DFT results

PBEsol gives tetragonal BaNbMnSb2 (space group I-4m2) (fixed BaNbMnAs2 cell) an average nearest-neighbor distance of 2.770 Å and an average Sb-site bond length (4 nearest neighbors) of 2.641 Å.

PBE gives HfTiSi2 (space group Pmc21) (+1.5% biaxial strain in the (001) plane, other dimensions held) an average nearest-neighbor distance of 2.568 Å, a shortest Ti–neighbor distance in the first coordination shell of 2.673 Å and a maximum distance from Ti to its first-shell neighbors of 2.829 Å.

PBEsol gives orthorhombic FeNiB2 (space group Pmn21) an electronic DOS in a window of about ±0.4 eV centered on the Fermi energy of 0.420 states/eV per atom.

MS2 predicts that rhombohedral RbLaO2 (space group R-3m) has a hole eff. mass (directional harmonic avg.) of 1.171 m₀.

PBE predicts that tetragonal HfTiO4 (space group I-4m2) (-2% equibiaxial strain in (100)) has an atomic volume of 12.7 A^3/atom.

SevenNet-l3i5 (machine-learned potential) predicts that bilayer iridate Sr3Ir2O7 (space group Ccce) (under uniaxial strain of -1% in the [100] direction) has a strain energy of 0.453 meV atom⁻¹ and a σ (uniaxial, tension positive) of -1.051 GPa.

PBE predicts that a nanosheet of In2TeSe (remark: without LO-TO splitting) has a highest-frequency Γ mode without LO–TO splitting of 209 cm-1.

r²SCAN gives cubic PbNbO3 (space group Pm-3m) a bulk elastic modulus of 195 GPa.

PBEsol predicts that tetragonal Zr2HfCN2 (space group I4/mmm) has an electronic DOS in a window of about ±0.2 eV centered on the Fermi energy of 0.254 states/eV per atom, a shear modulus (VRH average) of 180.7 GPa, a Young's modulus (Voigt–Reuss–Hill average) of 441.4 GPa, an elastic stiffness c11 of 498.9 GPa, an elastic stiffness c12 of 194.1 GPa and an elastic stiffness c13 of 110.6 GPa.

PBE predicts that MgMn2Se3 (space group Cmcm) (-1.5% biaxial strain in the (001) plane) has a net magnetic moment μ of 0.00 μ_B/atom.

In the lab, CdTe (F-43m) shows a volume of 34.01 Å³/atom (diffraction). SevenNet-0 (machine-learned potential) predicts that rocksalt CdTe (space group Fm-3m) has an atomic volume of 29.0 A^3/atom.

PBE gives rhombohedral In3AlO6 (space group R3) (shear strain of +3.6% between the [1-100] and [0001] directions) an average nearest-neighbor distance of 2.011 Å, a shortest In–neighbor distance in the first coordination shell of 2.116 Å and a maximum distance from In to its first-shell neighbors of 2.367 Å.